Simulation summary

According to PET-OMAD-S (machine-learned potential), ordered Sc0.5Al0.5N in I41/amd has a volume of 9.9 Å³ per atom. At the GGA-PBEsol level, ordered MgSi0.5Ge0.5N2 in Pc shows a static permittivity of 9.0. At the PET-OMat-S (machine-learned potential) level, BaGaAlS4 in P4/nbm shows a shear modulus (Hill average) of 16.64 GPa, a Young's modulus (Hill average) of 42.23 GPa, an elastic constant C11 of 51.44 GPa, an elastic constant C12 of 16.86 GPa, an elastic constant C13 of 13.95 GPa and an elastic constant C33 of 87.92 GPa. At the DD-RSH-CAM level, MgGeAsP in I212121 shows a calculated smallest direct gap of 1.987 eV. At the r2SCAN+D3(BJ) level, BaAg3Ga in I4mm shows an energy of formation of -0.22 eV per atom. According to HSE, Au5Pb in R32 (remark: without LO-TO splitting) has a top optical phonon of 121 cm⁻¹. According to TM, Be3Mg2CdSe6 in C2 has an energy of formation of -0.82 eV per atom. According to TM, K2PtS2 in Cmc21 has a calculated smallest direct gap of 1.809 eV. At the r²SCAN level, BeCdO2 in I-42d (at 4.5 GPa) shows a change in volume of -2.985 %. At the HSE level, anosovite-type tantalum(V) nitride ((010) biaxial strain, ε∥ = +2.25%, ε⊥ = 0) shows a calculated band gap of 2.07 eV. According to GGA-PBEsol, AgCoP in F-43m (on the lattice of RhCoP) has a net moment of 0.00 μB per atom. At the LDA level, Sr2ZnPAs in P21/m (remark: doubtful: it includes the strain energy of another functional's geometry) shows an energy of formation of -0.90 eV per atom. According to HSE, V2Sn in I4/mmm has a calculated band gap of 0.00 eV. According to r²SCAN, Cs2TeI4Cl2 in I4/mmm has an energy of formation of -1.23 eV per atom. According to PET-MAD-S 1.6 (machine-learned potential), AgH3NI in P21/m has a volume of 16.1 Å³ per atom. In experiments on unstrained LaTaO4 (monoclinic P21/c), the electronic permittivity is 4.63 (ceramic, 300 K, infrared reflectivity fit). At the GGA-PBEsol level, orthorhombic lanthanum tantalate (-1.2% biaxial strain parallel to (010)) shows a lowest optical phonon at the zone centre (negative if imaginary) of 66.39 cm⁻¹, a mean electronic relative permittivity of 5.152 and a long-wavelength refractive index (mean over directions) of 2.270. Experiment gives HfO2 (P21/c) a = 5.117, b = 5.175, c = 5.291 Å (on the paper's own axes). Experiment gives unstrained HfO2 (monoclinic, baddeleyite type, P21/c) a density of 10.108 g/cm³ (298 K, X-ray density). At the r²SCAN level, monoclinic hafnium oxide (+2% axial strain in the [001] direction) shows a lattice constant a of 5.090 Å, a lattice constant b of 5.117 Å, a lattice constant c of 5.375 Å, a density of 10.13 g/cm³, a mean distance to the nearest neighbour of 2.061 Å and a shortest distance from O to its first shell of neighbours of 2.027 Å. At the GGA-PBEsol level, ScGa2N3 in Cmc21 shows a lowest optical phonon at the zone centre (negative if imaginary) of 94.49 cm⁻¹, a mean lattice thermal conductivity at 300 K of 53.16 W/(m K) and a mean lattice thermal conductivity at 300 K with a single isotope of each element of 55.86 W/(m K). According to MN15, KLi2P in Fm-3m has a calculated band gap of 4.17 eV. At the LDA (VWN) level, Ca4TeSIBr in P2/m shows a calculated band gap of 0.00 eV. At the r²SCAN level, CaHgO2 in R-3m (remark: without LO-TO splitting) shows a top optical phonon of 665 cm⁻¹. According to HSE, MnCuPt8 in P4/m (remark: not the ground state) has a density of states within about 0.4 eV of the Fermi level of 0.466 states/eV per atom, a spin polarisation near the Fermi level of -23.57 % and a largest spin moment on one atom of 4.269 μB. According to MACE-MPA-0 (machine-learned potential), IrNi4Zn5 in P4/mmm has a lowest optical phonon at the zone centre (negative if imaginary) of 64.66 cm⁻¹. According to LDA, Cu2CdGeS2Se2 in Fmm2 ((001) biaxial strain, ε∥ = -3.6%, ε⊥ = 0) has an energy relative to the unstrained cell of 32.25 meV/atom and a mean in-plane stress, positive in tension of -7.545 GPa.